| Crystal | Space group | Case | Method | Remark | Result | experimental value |
|---|---|---|---|---|---|---|
| LaAuSb | P63mc | - | PBEsol | - | computed band gap 0.00 eV | - |
| KCu3S2 | P-3m1, #164 | - | PBEsol | - | volume 22.6 Å³/atom | KCu3S2 (C2/m): volume 18.23 Å³/atom (diffraction) |
| HfTiMoPt | P4mm, #99 | - | HSE06 | - | lowest optical phonon at the zone centre (negative if imaginary) 83.37 cm⁻¹ | - |
| ZrNbMoCu | F-43m, #216 | - | r²SCAN | - | density of states within about 0.2 eV of the Fermi level 0.851 states/eV per atom; mean Fermi velocity 3.913 10⁵ m/s; Drude plasma energy (mean over directions) 4.781 eV; resistivity times mean free path, ρλ (mean over directions) 9.364 10⁻¹⁶ Ω m² | - |
| V4C3O | Cmmm, #65 | - | PET-OMAD-S (machine-learned potential) | - | volume 8.8 Å³/atom | - |
| ordered CuSn0.5Si0.5O3 | Pmm2, #25 | +2.25% shear strain between [100] and [010] | PBEsol | not the ground state; doubtful: it relaxed to a cell whose proportions differ from the given one's by over 8% | net magnetic moment 0.19 μB/atom | - |
| BaLa2InN | P4/mmm, #123 | - | PBEsol | - | lowest optical phonon at the zone centre (negative if imaginary) -28.42 cm⁻¹ | - |
| RbKPb2S3 | Cm, #8 | - | PBEsol | - | hole mass (harmonic mean over directions) 0.506 m_e; shear modulus (Hill average) 8.40 GPa; Young's modulus (Hill average) 21.51 GPa; highest zone-centre vibration of the computed cell 250.8 cm⁻¹; Poisson's ratio (Hill average) 0.281; longitudinal speed of sound in a polycrystal 2.448 km/s | - |